Simulation summary

DFT-HSE06 gives GaAl₆P₇ [R3m] a computed smallest direct gap of 3.119 eV.

DFT-PBE gives NaSnP [P6₃mc] (biaxially strained by +1% in the (101̄0) plane) a computed smallest direct gap of 0.963 eV.

DFT-HSE06 predicts that W₃MoSe₈ [Imm2] has a computed smallest direct gap of 1.736 eV.

DFT-HSE06 gives NaHS [P2₁/m] (+3.6% [001]/[010] shear strain) a computed smallest direct gap of 4.430 eV.

vdW-DF-cx gives Cu₂GaBS₄ [I4̄] a computed smallest direct gap of 1.779 eV.

HSE06@PBE predicts that GaAl2PAs2 [P3m1] (at 2 GPa) has a computed smallest direct gap of 2.375 eV.

HSE06@PBE predicts that ZrSi₇C₈ [P3m1] (in the unit cell of GeSi₇C₈) has a computed smallest direct gap of 1.911 eV.

DFT-HSE06 gives a free-standing 2D crystal of Sb₂Te₃ (both in-plane lattice constants changed by +0.5%) a computed smallest direct gap of 1.143 eV.

GW (G0W0 from PBEsol) gives SrCa2F6 [I4/mmm] a computed smallest direct gap of 10.54 eV.

PBE+D3 gives CsP4F13 [I-4] (-2.25% uniaxial strain along [001]) a computed smallest direct gap of 4.763 eV.

WC predicts that PbHg3Se2Te2 [Pm] has a computed smallest direct gap of 0.258 eV.

DFT-PBE gives K2PdCl4 [P4/mmm] a computed smallest direct gap of 1.515 eV. In the lab, it shows an optical gap of 1.83 eV (single crystal, 8 K, optical absorption).